DFT results

HSE03+SOC predicts that the (010) surface of Cs₂NaVO₄ (cesium sodium vanadium oxide) in P2₁/m, no. 11 (15.3 Å film) has a computed lowest direct band-gap energy E_dir of 4.738 eV.

r2SCAN gives the (110) surface of BaSn₂O₃ (barium tin oxide) in C2/c, no. 15 (10.0 Å film) a computed lowest direct band-gap energy E_dir of 1.511 eV.

HISS+SOC gives AuTlS₂ (gold thallium sulfide) in P4/mbm, no. 127 a computed lowest direct band-gap energy E_dir of 1.658 eV and a direction-averaged hole mass mh (harmonic mean) of 0.477 m0.

HSEsol predicts that the (100) surface of Li2BaSiTe4 in I-42m (11.2 Å film) has a computed lowest direct band-gap energy E_dir of 1.940 eV.

r2SCAN gives the (100) surface of In₂Al₃P₂As₃ in Imm2, no. 44 (4.1 Å film) a computed lowest direct band-gap energy E_dir of 1.974 eV.

r2SCAN gives an isolated sheet of CaOBr in C2/m, no. 12 (3 layers) a computed lowest direct band-gap energy E_dir of 3.683 eV.

HSE03 predicts that the (001) surface of Ga₂Al₃N₅ (gallium aluminum nitride) in I4/mmm, no. 139 (10.3 Å film) has a computed lowest direct band-gap energy E_dir of 3.858 eV. Measurements on Ga2Al3N5 (alloy, P63mc) find a band gap of 5.0 eV (film, 10 K, band-edge photoluminescence peak).

HSE06 gives an isolated sheet of W₂SnS₅Te in Cm, no. 8 (1 layer) a computed lowest direct band-gap energy E_dir of 0.987 eV.

rev-vdW-DF2 gives a sheet of 3R-WS2 in R3m (2 layers) a computed lowest direct band-gap energy E_dir of 1.817 eV. As measured, bulk WS2 (3R, R3m) has a smallest direct gap of 2.06 eV (77 K, A exciton transition energy, exciton binding not added).

WC gives the (101̄1) surface of YBiO₃ (yttrium bismuth oxide) in R3̄, no. 148 (9.8 Å film) a computed lowest direct band-gap energy E_dir of 2.561 eV. Experiment gives YBiO3 (defective fluorite-type cubic, Fm-3m) a smallest direct gap of 3.6 eV (film, spectroscopic ellipsometry and optical transmission).

HSE06+D3 gives an isolated sheet of ZrSn₃S₇Se in Pm, no. 6 (2 layers) a computed lowest direct band-gap energy E_dir of 1.652 eV and a direction-averaged hole mass mh (harmonic mean) of 0.322 m0.

HISS gives a (100) slab of Li₅CuO₄ (lithium copper oxide) (about 10 Å thick (on the ordered crystal's own axes), with Na for the outermost Li) a computed lowest direct band-gap energy E_dir of 2.671 eV.

HSE06 predicts that the (112̄0) surface of MgCdZn₂Te₄ (magnesium cadmium zinc telluride) in R3m, no. 160 (8.8 Å film) has a computed lowest direct band-gap energy E_dir of 2.651 eV.

HSE06 predicts that the (010) surface of CsAgS3 in C2/c (12.9 Å film) has a computed lowest direct band-gap energy E_dir of 2.689 eV.

PBEsol predicts that the (100) surface of SrZnAsF in P4/nmm, no. 129 (6.1 Å film) has a computed lowest direct band-gap energy E_dir of 0.718 eV.

SCAN+rVV10 predicts that a sheet of H2HgNCl in Pmma (2 layers) has a computed lowest direct band-gap energy E_dir of 1.715 eV.